First-principles data

Q: What does GW (G₀W₀@LDA) give for HfO2 (P42/nmc) (+1.5% biaxial strain in the (110) plane)?
A: The calculated lowest direct band-gap energy E_dir is 6.488 eV.
When unstrained HfO2 (monoclinic, P21/c) is measured, the smallest direct gap is 5.61 eV (powder, 300 K, diffuse reflectance).

Q: What does DFT (PBE) give for ordered Al0.5Ga0.5N (R-3m, no. 166)?
A: The calculated lowest direct band-gap energy E_dir is 2.614 eV.

Task: estimate the AM05 result for cubic perovskite KNbO3 (+1.5% biaxial strain in the (001) plane).
Answer: calculated lowest direct band-gap energy E_dir 2.107 eV

Task: estimate the r2SCAN meta-GGA result for NbO2F (P4/mmm).
Answer: calculated lowest direct band-gap energy E_dir 2.426 eV
In the lab, NbO2F (alloy, Pm-3m) shows a band gap of 3.2 eV.